Sc2IrPd (P4/mmm) | rev-vdW-DF2 | lowest optical phonon frequency at Γ (imaginary shown as negative) 91.48 cm-1
LiI (P-3m1) | rVV10 | mean atomic volume 31.9 A^3/atom [experiment: LiI (Fm-3m): volume 27.00 Å³/atom (diffraction)]
ordered VSi0.25Ge0.75 (R3) | PET-OMAD-S (machine-learned potential) | ΔEf -0.39 eV per atom
BaIrRhC2 (I-4m2) | DFT-r2SCAN | mean atomic volume 16.1 A^3/atom
orthorhombic perovskite YInO3, +2.25% shear strain between [001] and [010] | DFT-HSE06 | calculated band-gap energy 4.29 eV [experiment: unstrained YInO3 (P63cm): band gap 3.8 eV (powder, diffuse reflectance edge)]
Sc5Nb2O12 (C2/m), -1.5% biaxial strain in the (100) plane, other dimensions held | DFT-r2SCAN | mean nearest-neighbor separation 2.032 angstrom | shortest Sc–X distance (X in the first shell) 2.030 angstrom | maximum first-shell bond length around scandium 2.358 angstrom
Sc3GaO (Pmmm) | DFT-r2SCAN | mean atomic volume 16.8 A^3/atom
Ti4Ru3Cu (Pmmm), on the lattice of Ti4Co3Cu | DFT-r2SCAN | average DOS within approximately ±0.2 eV of the Fermi level 0.578 states/eV per atom
YPt3B (P4mm) | PET-OMAD-S (machine-learned potential) | lowest optical phonon frequency at Γ (imaginary shown as negative) 83.41 cm-1
ordered AgCl0.75Br0.25 (I-42m), +1.5% uniaxial strain along [001] | HISS | calculated minimum direct band gap 3.224 eV
CaTlN (P4/nmm) | MS-B86bl | mean atomic volume 19.6 A^3/atom
ScSe (P63mc) | DFT-HSE06 (remark: doubtful: it includes the strain energy of another functional's geometry) | energy relative to the P63/mmc phase 471.3 meV atom⁻¹